First-principles data

crystal  symmetry  system  theory  remark  result  expt.
MgCdHg3S5  R3m  -  r²SCAN+D3(BJ)  -  computed smallest direct gap 0.562 eV  -
lead iron bismuth oxide (Pb$_{2}$FeBiO$_{6}$)  C2/m  (010) slab, 8.5-Å-thick slab  PBEsol  not the ground state  electronic DOS in a window of about ±0.2 eV centered on the Fermi energy 0.100 states/eV per atom; spin polarization near E$_{F}$ 34.44 %; maximum site-projected spin moment 3.600 Bohr magnetons  -
zirconium tantalum telluride (Zr$_{3}$TaTe$_{8}$)  R-3m  two-dimensional structure, 2-layer slab  r²SCAN+D3(BJ)  -  cleavage energy E$_{cl}$ 0.4 J/m²  -
IrNiGe2Si2  R-3m  Bi substituting for Ge, 1 in 8  LDA  -  electronic DOS in a window of about ±0.4 eV centered on the Fermi energy 0.327 states/eV per atom  -
cesium potassium platinum telluride (CsKPtTe$_{2}$)  Imm2  -  PET-OMat-S (machine-learned potential)  -  mean atomic volume 37 Å^3/atom  -
HfSnS2Se2  C2/m  Br substituting for S (next to 3 Sn), 1 in 8  r²SCAN+D3(BJ)  -  substitution energy E$_{sub}$ 0.0 eV  -
iron sulfide (Fe$_{9}$S$_{8}$)  Fm-3m  -  PBEsol  doubtful  net magnetic moment μ 0.5 μB per atom  -
magnesium nitride (Mg$_{3}$N$_{2}$)  R-3c  (11-20) slab, 8.1-Å-thick slab  PBEsol+D3(BJ)  doubtful: it includes the strain energy of another functional's geometry  surface formation energy 2.1 J/m²  -
Ni-Cu-Al compound NiCuAl$_{2}$  Cm  neutral aluminum vacancy defect (VAl) (next to 9 Al and 3 Ni), calculated in a cell of 36 atoms  SOGGA  -  electronic DOS in a window of about ±0.4 eV centered on the Fermi energy 0.557 states/eV per atom  -
Fr-Pb-Bi compound FrPbBi  Imm2  (010) slab, 14.3-Å-thick slab  HSE06  -  computed smallest direct gap 1.101 eV  -
barium strontium copper silicide (BaSrCu$_{2}$Si$_{2}$)  P-3m1  -  PBEsol  -  E$_{form}$ -0.3 eV/atom  -
Yb-Ag-Au-In compound Yb$_{2}$AgAuIn$_{4}$  Amm2  -  r2SCAN  -  bulk modulus 66 GPa  -
In$_{2}$ZnGeO$_{6}$  C2/m  -  HSE06  -  computed widest band gap in the vicinity of the Fermi level 2.385 eV; computed electronic gap between occupied and empty levels 2.385 eV  -
ZrSeH$_{2}$  R3m  -  WC  doubtful: the gap is so narrow that the bands may be crossed or inverted  computed band gap 0.1 eV  -
AlInNSb  P3m1  neutral aluminum-on-indium antisite defect (AlIn), calculated in a cell of 36 atoms  PBEsol  -  electronic DOS in a window of about ±0.4 eV centered on the Fermi energy 0.258 states/eV per atom  -
SrSn2Te3  P-3m1  -  LDA  -  effective mass of electrons 0.16 m0  -
strontium gold phosphide (Sr$_{2}$AuP)  R3m  -  GW (G0W0 from HSE06)  -  computed band gap 1.2 eV  -
Zr-Cu-Sn compound ZrCuSn  P31m  neutral copper self-interstitial (Cu$_{i}$), calculated in a cell of 27 atoms  HSE06  -  electronic DOS in a window of about ±0.4 eV centered on the Fermi energy 0.376 states/eV per atom  -
Pu-In compound PuIn  P4/mmm  (110) slab, 13.2-Å-thick slab  LDA  -  surface formation energy 1.2 J/m²  -
ScPd  Pm-3m  neutral Pd vacancy, 32-atom cell  r2SCAN  -  average nearest-neighbor outward relaxation at the defect site -0.037 angstrom; largest displacement of a host atom 0.037 angstrom  -
Y$_{4}$CS$_{3}$  I4/mmm  -  vdW-DF3-opt2  -  electronic DOS in a window of about ±0.2 eV centered on the Fermi energy 0.311 states/eV per atom  -
tantalum aluminum oxide (Ta$_{2}$AlO$_{6}$)  P4$_{2}$/mnm  (001) slab, 13.4-Å-thick slab  vdW-DF2  -  computed band gap 0.0 eV  -
W-Fe-Pt compound WFePt$_{2}$  I4/mmm  -  LDA  -  computed band gap 0.0 eV  -
trigonal Ga$_{3}$Pu  -  -  r2SCAN  -  electronic DOS in a window of about ±0.4 eV centered on the Fermi energy 0.884 states/eV per atom; maximum site-projected spin moment 5.007 Bohr magnetons  -
In2GaPSb2  P3m1  (11-20) surface, 8.7 Å film  PBEsol  -  electron affinity χ 4.0 eV  -
zirconium sulfide (ZrS$_{2}$)  R-3m  two-dimensional structure, 5-layer slab  optB86b-vdW  -  IP 6.5 eV  ZrS2 (P-3m1): ionisation energy 6.9 eV (single crystal, (001) face, photoemission threshold)
Bi$_{3}$Sr$_{3}$BaLiO$_{12}$  R-3m  -  TASK  -  directionally averaged hole effective mass (harmonic mean) 1.289 m0  -
TlGeI$_{3}$  Pnma  -  HSE06  -  lattice parameter along the a axis 10.63 angstrom; cell length b 4.420 angstrom; lattice parameter c 16.36 angstrom; density 5.683 g/cc; avg. NN distance r$_{NN}$ 3.044 angstrom; shortest interatomic distance d$_{min}$ 2.820 angstrom  a = 10.066, b = 4.414, c = 16.359 Å (experimental cell quoted from ICSD 201144, on the paper's own axes)
PdSiS$_{3}$  C2/m  -  TASK  -  effective mass of electrons 0.69 m0  -
Pt4NiCu4  I4/mmm  -  PBEsol  -  elastic stiffness constant C$_{33}$ 260.3 GPa; elastic stiffness constant C$_{44}$ 99.63 GPa; Poisson's ratio (Voigt–Reuss–Hill average) 0.366; isotropic aggregate V$_{P}$ 4.496 km/s; polycrystalline shear wave velocity 2.065 km/s; Θ$_{D}$ (elastic) 294.3 K  -
W-Rh-Co compound W$_{2}$RhCo  I4/mmm  ruthenium replacing cobalt (RuCo), 1 out of 8  LDA  -  electronic DOS in a window of about ±0.4 eV centered on the Fermi energy 0.652 states/eV per atom  -
Np-Co compound NpCo$_{2}$  Fd-3m  gold replacing cobalt (AuCo), 1 out of 16  LDA  -  electronic DOS in a window of about ±0.4 eV centered on the Fermi energy 2.163 states/eV per atom; spin polarization near E$_{F}$ 45.63 %; net spin magnetization integrated over the cell 17.05 Bohr magnetons; maximum site-projected spin moment 2.371 Bohr magnetons  -